First-principles data

Within DFT (LDA), hcp Hf (ε_[11-20] = -1%, uniaxial) is found to have a DOS near EF (about ±0.2 eV) of 0.842 states/eV per atom and an average band velocity magnitude at EF of 3.772 10⁵ m/s.
spinel CdY2Se4 ([110]–[001] shear strain: +0.75%) was studied in CHGNet 0.3.0 (machine-learned potential), where its energy relative to the unstrained structure equals 0.050 meV/atom and its shearing stress (τ) equals 0.068 GPa.
Within DFT-PBEsol, N8 Si3 Zr3 (P-6) is found to have an average volume per atom of 13.5 A^3/atom.
Co1 Ge2 (Cmce) was studied in DFT-PBEsol, where its DOS near EF (about ±0.4 eV) equals 0.404 states/eV per atom.
In experiments on Fe3Ge (Pm-3m), the ordered moment is 2.2 μB (for Fe, magnetization and Mossbauer spectroscopy). Within DFT-PBE, L12 Fe3Ge is found to have a DOS near EF (about ±0.2 eV) of 0.709 states/eV per atom, an average band velocity magnitude at EF of 2.503 10⁵ m/s, a spin polarization near EF of -62.61 % and a largest on-site spin moment of 2.133 Bohr magnetons.
Within DFT-r2SCAN, Al1 Bi1 O3 (R3m) is found to have an average volume per atom of 11.2 A^3/atom.
Ge4 O12 Ti1 Zr1 (C2) ([001]–[010] shear strain: +1.2%) was studied in rigid-ion Morse (force field), where its energy relative to the unstrained structure equals 0.369 meV/atom and its shearing stress (τ) equals 0.729 GPa.
O1 Zr3 (R-3c) was studied in PW91 (remark: doubtful: it includes the strain energy of another functional's geometry), where its E_f equals -1.45 eV/atom.
CSi11 (R3) was studied in DFT-PBEsol (remark: doubtful: it includes the strain energy of another functional's geometry), where its E_f equals 0.10 eV/atom.
Within revPBE, Ba1 Hf1 O2 S1 (P4mm) is found to have a calculated minimum direct band gap of 2.853 eV.
Within DFT-PBE, Co1 Fe1 Pd1 (I4mm) (fixed MnFeCo cell) is found to have a ρ0λ within the basal plane of 5.511 10⁻¹⁶ Ω m² and a ρλ along the c-axis of 9.758 10⁻¹⁶ Ω m².
Within DFT-r2SCAN, Hg1 Mg1 Se1 Te1 (P3m1) is found to have a Hill shear modulus of 14.47 GPa, a Young's modulus E in the Hill approximation of 38.99 GPa, a C11 of 65.73 GPa, a C12 of 36.82 GPa and a C13 of 27.43 GPa.
Within DFT-r2SCAN, Pd2Co2GeSi (P-6m2) (remark: not the ground state; doubtful) is found to have an E_f of -0.16 eV/atom.
W2CoB2 (Immm) (+1% uniaxial strain along [100], other dimensions held) was studied in DFT-PBE, where its DOS near EF (about ±0.2 eV) equals 0.484 states/eV per atom.
Mo1 Si6 W2 (C2/m) was studied in DFT-r2SCAN, where its unit cell dimension a equals 8.443 Å, its b lattice parameter equals 3.207 Å, its c equals 9.631 Å, its density equals 8.706 g/cm^3, its average nearest-neighbor distance ⟨dNN⟩ equals 2.587 Å and its interaxial angle β in the conventional cell equals 112.3 °.
In the lab, ZnV2O4 (I41/amd) shows a = 5.953, c = 8.374 Å (1.8 K, neutron powder diffraction). In the lab, ZnV2O4 (spinel, Fd-3m) shows a density of 5.17 g/cm³ (X-ray density). ZnV2O4 (I41/amd) was studied in DFT-PBE, where its unit cell dimension a equals 5.913 Å, its c equals 8.535 Å, its density equals 5.146 g/cm^3, its average nearest-neighbor distance ⟨dNN⟩ equals 1.982 Å, its min. V–1NN distance equals 2.015 Å and its longest V–X distance (X = first-shell neighbor) equals 2.044 Å.
As measured, AlN (P63mc) has a volume of 10.43 Å³/atom (diffraction). wurtzite AlN (P63mc) was studied in DFT-PBEsol, where its average volume per atom equals 10.5 A^3/atom.
TaCu (Pm-3m) was studied in DFT-PBE (remark: doubtful: it includes the strain energy of another functional's geometry), where its E_f equals 0.20 eV/atom.
As measured, La2O3 (P-3m1) has a formation enthalpy of -1794.1 kJ/mol (298 K). cubic La2O3 was studied in DFT-PBE, where its E_f equals -3.42 eV/atom.
Within DFT-r2SCAN, MnSe (P63/mmc) (at 8 GPa) (remark: not the ground state; doubtful) is found to have a lowest Γ-point phonon frequency excluding acoustic modes (imaginary reported as negative) of 120.4 1/cm.
Experiment gives Fe2 Lu1 O4 (charge-ordered layered rhombohedral-derived, R-3m) a saturation moment per atom of 0.4143 μB (magnetisation). Within DFT-r2SCAN, Fe2 Lu1 O4 (R-3m) (spins antiparallel between neighbouring (10-10) planes) is found to have a magnetization M of 0.00 μB per atom.
half-Heusler YPdBi (F-43m) (+2% uniaxial strain along [110]) was studied in PET-MAD-S 1.6 (machine-learned potential), where its lowest Γ-point phonon frequency excluding acoustic modes (imaginary reported as negative) equals 119.8 1/cm.
Co3 Ni2 Ru1 (P-3m1) was studied in SevenNet-l3i5 (machine-learned potential), where its lowest Γ-point phonon frequency excluding acoustic modes (imaginary reported as negative) equals 54.27 1/cm.
Within DFT-r2SCAN, Hf3 Nb1 O8 (P-4m2) (under biaxial strain of +2% in the (001) plane, other dimensions fixed) (remark: doubtful: it includes the strain energy of another functional's geometry) is found to have an energy relative to the unstrained structure of 30.81 meV/atom.